First-principles data

| Crystal | Space group | Theory | Remark | Static k value | experimental value |
|---|---|---|---|---|---|
| rock-salt sodium fluoride | - | r2SCAN+D3 | - | 4.5 | static permittivity 5.05 (tabulated) |
| spinel cadmium thioindate | - | PBE0 | - | 12.4 | static permittivity 17 |
| chalcopyrite copper thiogallate | - | r2SCAN+D4 | - | 9.6 | static permittivity 7.6 |
| monoclinic gallium monotelluride | No. 12 | r2SCAN+rVV10 | - | 10.7 | static permittivity 10.6 (in the basal plane) |
| defect stannite HgIn2Te4 | - | PBE0 | - | 13.0 | static permittivity 9.64 (defect stannite, single crystal, along c, 300 K, infrared reflectivity) |
| Sr3Ga3TaSi2O14 | P321 | r2SCANh | - | 13.1 | static permittivity 13.1 (Ca3Ga2Ge4O14 type, single crystal, in the basal plane) |
| yttrium gallium garnet (YGG) | - | HSEsol | - | 12.0 | static permittivity 11.56 (microwave dielectric ceramic) |
| cubic aluminium arsenide | - | DFT-LDA | - | 11.4 | static permittivity 10.06 (zincblende) |
| monoclinic magnesium wolframate | - | RPBE | - | 15.7 | static permittivity 18 (298 K, eps11 component, 5-500 kHz) |
| t-zirconium oxide | - | DFT-LDA | - | 40.4 | static permittivity 26 (tetragonal, ceramic, 298 K, at 100 kHz) |
| orthorhombic copper metagermanate | - | HSEsol | - | 6.5 | - |
| olivine-type lithium magnesium orthophosphate | - | revPBE+D3 | - | 7.1 | static permittivity 6.4 (ceramic, sintered at 950 C for 2 h) |
| monoclinic dipotassium trimolybdate (K2Mo3O10) | No. 15 | DFT (PBE) | - | 10.9 | static permittivity 5.6 (ceramic, microwave frequency, sintered at 520 °C) |
| triclinic zinc molybdenum oxide (ZnMoO4) | No. 2 | r2SCAN meta-GGA | - | 8.5 | static permittivity 8.67 (ceramic, microwave frequency) |
| beta-dimagnesium silicide | - | r2SCAN+rVV10 | - | 19.5 | static permittivity 20 (300 K, quoted from Madelung's handbook) |
| wolframite nickel tungsten oxide | - | HSE06+D3 | D3 may have made this false | 14.2 | static permittivity 13.6 (298 K, epsilon22 component, 5-500 kHz) |
| scheelite calcium wolframate | - | HSE06+D3 | - | 10.3 | static permittivity 10 (ceramic, microwave frequency) |
| rutile tin(IV) oxide | - | PBE0 | - | 11.0 | static permittivity 9 (ceramic) |
| Ba3MgSb2O9 | P63/mmc | B3LYP | - | 20.8 | static permittivity 21.5 (ceramic, at 5.1 GHz) |
| trigonal Se | P3221 | RPBE | it relaxed far from the starting structure | 3.6 | static permittivity 8.5 (hexagonal (grey, metallic), at 3.3 cm wavelength) |
| BaSm2ZnO5 | Pnma | revPBE+D3 | - | 24.0 | static permittivity 19.5 (ceramic, at microwave frequency) |
| monoclinic magnesium gallium sulfide (MgGa2S4) | No. 15 | HSEsol | - | 9.1 | - |
| wakefieldite (yttrium vanadate) | - | revPBE+D3 | - | 12.2 | static permittivity 9.9 (polycrystal, microwave dielectric measurement) |
| β-silver orthomolybdate | - | PBE+U | - | 13.4 | static permittivity 8.08 (ceramic, microwave frequency, sintered at 450 °C) |